Simulation summary

We ran GGA-PBEsol on tetragonal silicon carbide (space group I-4m2) (-2% equibiaxial strain in (001)) and found that its DOS within ~0.2 eV of E_F is 0.175 states/eV per atom and its mean biaxial stress (tension positive) is -5.901 GPa.

We ran r²SCAN on trigonal Ti3Nb3C4 (space group P3m1) and found that its DOS within ~0.2 eV of E_F is 0.642 states/eV per atom.

We ran GGA-PBE on orthorhombic FeCoNi2B2 (space group Fmm2) and found that its enthalpy of formation is -0.2 eV atom⁻¹.

When orthorhombic TiSi3O8 (space group Cmmm) is calculated with GGA-PBEsol (remark: doubtful), the CBM effective mass is 1.83 m_e.

We ran r²SCAN on rhombohedral Hf2Ti2C3N (space group R-3m) and found that its calculated band gap E_g is 0.0 eV.

When monoclinic ZrO2 (space group P21/c) is calculated with GGA-PBE (remark: without LO-TO splitting), the maximum zone-center phonon frequency (no LO-TO splitting) is 722 cm^-1. As measured, it has a highest zone-centre phonon of 753 cm⁻¹ (monoclinic, powder, Raman spectroscopy).

We ran r²SCAN on trigonal AuGaSSe (space group P3m1) and found that its DOS within ~0.2 eV of E_F is 0.175 states/eV per atom and its ⟨v_F⟩ is 3.094 10⁵ m/s.

When orthorhombic GeHf2O6 (space group C222) (+1.5% equibiaxial strain in (100)) is calculated with GGA-PBE, the calculated E_g^dir is 4.433 eV.

When a sheet of ScSbSeTe2 is calculated with GGA-PBE, the ionization potential is 5.3 eV.

We ran r²SCAN on orthorhombic SnPbZrRuO6 (space group Imm2) and found that its DOS within ~0.2 eV of E_F is 0.231 states/eV per atom, its near-E_F spin polarization is -100 % and its max. atomic spin moment m_s is 1.444 μ_B.

We ran Stillinger-Weber (force field) on Zn7S2Se5 (space group R3m) (+0.75% uniaxial strain along [0001]) and found that its V/N is 22 A^3/atom.

When tetragonal AgInFe2Te4 (space group I-42m) (-0.75% equibiaxial strain in (001)) is calculated with GGA-PBEsol (remark: doubtful: the cell may not be fully relaxed), the max. atomic spin moment m_s is 2.798 μ_B and the strain energy is 0.500 meV/atom.

When cubic barium ruthenate (under 2 GPa pressure) is calculated with HSEsol, the calculated band gap E_g is 0.0 eV.

We ran DFT-LDA on NbVWS8 (space group Cm) (at 3 GPa) and found that its DOS within ~0.4 eV of E_F is 0.318 states/eV per atom.

When monoclinic ordered Al0.5Ga0.5PS4 (space group C2) is calculated with PBEsol0, the calculated band gap E_g is 3.7 eV.

When orthorhombic GeSi2O6 (space group C222) (under 3 GPa pressure) is calculated with GGA-PBEsol, the longest Si–X distance (X = first-shell neighbor) is 1.613 Å and the ΔV/V_0 is -2.481 %.